{"compound": "AsFeNi₂O₆", "space_group": "R3", "method": "r2SCAN", "maximum spin magnetic moment on a single atom [Bohr magnetons]": 1.633}
{"compound": "ordered CrI₀.₅Br₂.₅", "system": "sheet", "method": "HSEsol", "maximum spin magnetic moment on a single atom [Bohr magnetons]": 3.106}
{"compound": "Mn₂Na₂AsSb", "space_group": "P4mm", "method": "LDA", "maximum spin magnetic moment on a single atom [Bohr magnetons]": 3.889}
{"compound": "BaMnAsBi", "space_group": "I4/mmm", "method": "PBE+U", "maximum spin magnetic moment on a single atom [Bohr magnetons]": 4.364}
{"compound": "MnHfO₃ (manganese hafnium oxide)", "space_group": "R3c", "system": "+1.5% biaxial strain in the (0001) plane", "method": "PBE", "maximum spin magnetic moment on a single atom [Bohr magnetons]": 4.393, "half-trace of the in-plane stress tensor (compression negative) [GPa]": 4.345}
{"compound": "Gd₂RuMnO₆ (gadolinium ruthenium manganese oxide)", "space_group": "Fm-3m", "method": "TPSS", "maximum spin magnetic moment on a single atom [Bohr magnetons]": 6.625}
{"compound": "Ag₄V₂O₇ (silver vanadium oxide)", "space_group": "P-3m1", "method": "r2SCAN", "maximum spin magnetic moment on a single atom [Bohr magnetons]": 0.000}
{"compound": "TlFeGaF₆ (thallium iron gallium fluoride)", "space_group": "P4₂nm", "method": "r2SCAN", "maximum spin magnetic moment on a single atom [Bohr magnetons]": 3.720}
{"compound": "Ba4MnNiO6", "space_group": "Cc", "method": "r2SCAN", "maximum spin magnetic moment on a single atom [Bohr magnetons]": 4.240}
{"compound": "FeP₂F₁₂", "space_group": "I-42d", "method": "r2SCAN", "maximum spin magnetic moment on a single atom [Bohr magnetons]": 3.750}
{"compound": "Li₂NiMn₃O₈ (lithium nickel manganese oxide)", "space_group": "R-3m", "experiment": "LiNi0.5Mn1.5O4 (P4332): ordered moment = 2.8 μB (for Mn, at 5 K, by neutron diffraction, on a powder)", "method": "PBE", "remark": "not the ground state", "maximum spin magnetic moment on a single atom [Bohr magnetons]": 2.452}
{"compound": "CdCoF₄ (cadmium cobalt fluoride)", "space_group": "Cmmm", "system": "spins ferromagnetic", "method": "PBEsol", "maximum spin magnetic moment on a single atom [Bohr magnetons]": 2.538}